1. tetragonal HfFeMnSi2 (I-4m2, #119): LDA density of states N(E) averaged over approximately EF ± 0.2 eV 0.741 states/eV per atom, spin polarization around the Fermi energy -39.91 %, isotropic shear modulus μ (Hill approximation) 76.23 GPa, Hill-averaged Young's modulus 203.4 GPa, C11 281.1 GPa, C12 170.7 GPa
2. Ir4Pt6Ni2CuAu3 (P1), at 6 GPa: r2SCAN longest Pt–X distance (X = first-shell neighbor) 2.931 Å, (V − V0)/V0 -2.264 %
3. monoclinic GaSr2SiP (P2_1/m, #11): PET-OMat-S (machine-learned potential) mean atomic volume 28.5 A^3/atom
4. monoclinic In6PN2Sb3 (Cm, #8): HISS calculated VBM–CBM gap 0.00 eV
5. trigonal K2CaSe2 (P-3m1, #164), -0.8% isotropic strain within the (10-10) plane: MS0 effective mass of electrons 0.30 m0
6. BaLa2O2 (I4/mmm), +1% biaxial strain in the (110) plane: r2SCAN unit-cell parameter a 4.199 Å, unit-cell edge length c 20.03 Å, theoretical density 4.206 g cm⁻³, ⟨dNN⟩ 2.751 Å, shortest center-to-vertex distance in the Ba coordination polyhedron 4.199 Å, longest Ba–X distance (X = first-shell neighbor) 4.199 Å
7. tetragonal Au4Ni3 (I4/mmm, #139), FM: mBEEF net spin moment 0.29 μB per atom
8. CaPt2Au4 (I4/mmm), -1.2% uniaxial strain along [110]: HISS density of states N(E) averaged over approximately EF ± 0.2 eV 0.269 states/eV per atom
9. trigonal BS (boron monosulfide) (P-3m1, #164): revPBE0 calculated VBM–CBM gap 3.92 eV; vs experiment: BS (rhombohedral layered r-BS, R-3m): band gap 3.1 eV (powder, 300 K, UV-visible absorption spectroscopy)
10. tetragonal Co2RuNb (I4/mmm, #139): PBEsol density of states N(E) averaged over approximately EF ± 0.2 eV 0.841 states/eV per atom, avg. Fermi velocity vF 3.090 10⁵ m/s
11. Ba2AgLiTe2F2 (P-4m2): r2SCAN median of the energy distribution of optical transitions 5.327 eV
12. monoclinic Ga2AlCu4BS8 (C2, #5): r2SCAN mean atomic volume 17.3 A^3/atom
13. Mg2Ni (Fm-3m): EAM (force field) mean atomic volume 22.2 A^3/atom; vs experiment: Mg2Ni (P6222): volume 17.17 Å³/atom (diffraction)
14. HfZr2S5Te (P1), P1 order with 67% unlike pairs: HSE06+D3 unit-cell parameter a 6.400 Å, cell parameter along the b axis 6.399 Å, unit-cell edge length c 7.316 Å, theoretical density 4.803 g cm⁻³, ⟨dNN⟩ 2.575 Å
15. tetragonal Bi5InCa2 (I4/mmm, #139): PET-OMat-S (machine-learned potential) (remark: without LO-TO splitting) highest optical phonon frequency at Γ 137 cm-1
16. monoclinic K5Br4I (C2/m, #12): PET-MAD-S 1.6 (machine-learned potential) isotropic shear modulus μ (Hill approximation) 8.47 GPa, Hill-averaged Young's modulus 21.06 GPa, isotropic Poisson ratio (VRH) 0.244, polycrystalline P-wave velocity 2.973 km s⁻¹, polycrystalline shear wave velocity 1.730 km s⁻¹, elastic Debye temperature θD 170.4 K
17. cubic ZnPtCoTi (F-43m, #216), fixed TiCoNiZn cell: PET-OMat-S (machine-learned potential) C11 269.4 GPa, C12 301.5 GPa, C44 136.9 GPa
18. orthorhombic C2N2 (cyanogen) (Pbca, #61), at a pressure of 0.5 GPa: RS-DDH calculated minimum direct energy gap 8.297 eV
19. tetragonal Be4CsAs3 (P4/mmm, #123), [001] axis strained uniaxially by +3%: PBEsol+D3 mean atomic volume 18.3 A^3/atom
20. NiPtIr12 (P-1): LDA density of states N(E) averaged over approximately EF ± 0.4 eV 1.087 states/eV per atom
21. tetragonal MnRbSe2 (I-4m2, #119): SCAN mean atomic volume 28.0 A^3/atom
22. monoclinic GaCuY (C2/m, #12), fixed YAgGa cell: PBEsol density of states N(E) averaged over approximately EF ± 0.2 eV 0.554 states/eV per atom, isotropic shear modulus μ (Hill approximation) 36.48 GPa, Hill-averaged Young's modulus 89.35 GPa, isotropic Poisson ratio (VRH) 0.225, polycrystalline P-wave velocity 4.126 km s⁻¹, polycrystalline shear wave velocity 2.458 km s⁻¹
23. hexagonal tricobalt nitride, -1% isotropic strain within the (11-20) plane: PBEsol unit-cell parameter a 4.443 Å, unit-cell edge length c 4.231 Å, theoretical density 8.673 g cm⁻³, ⟨dNN⟩ 1.838 Å, shortest center-to-vertex distance in the Co coordination polyhedron 1.838 Å, longest Co–X distance (X = first-shell neighbor) 1.849 Å; vs experiment: unstrained Co3N (hexagonal close-packed): density 7.92 g/cm³
24. orthorhombic Al2SnCo (Cmcm, #63), fixed CoGaAl2 cell: HSE03 density of states N(E) averaged over approximately EF ± 0.2 eV 0.281 states/eV per atom
25. tetragonal ZnAgTe2 (I-42d, #122), [110] axis strained uniaxially by +1.5%: PBEsol calculated VBM–CBM gap 0.00 eV
26. tetragonal ZnCd4S5 (I-4m2, #119): HSE06 calculated VBM–CBM gap 2.33 eV
27. monoclinic NbVCN (C2/m, #12): PET-MAD-S 1.6 (machine-learned potential) formation energy per atom -0.92 eV atom⁻¹
28. thiospinel nickel cobalt sulfide, -3% isotropic strain within the (001) plane: r2SCAN mean atomic volume 13.8 A^3/atom
29. tetragonal Bi2Cu2O2SSe (P4mm, #99): rev-vdW-DF2 effective mass of electrons 0.21 m0
30. zinc silicate phase II, [001] axis strained uniaxially by -1%: PBEsol static relative permittivity 9.4; vs experiment: unstrained Zn2SiO4 (willemite, R-3): static permittivity 6.6 (ceramic, at microwave frequency)
31. cubic IrRuLu2 (Fm-3m, #225), fixed Sc2RuIr cell: r²SCAN+rVV10 calculated VBM–CBM gap 0.00 eV
32. rocksaline WMgN2: OFR2 formation energy per atom -1.11 eV atom⁻¹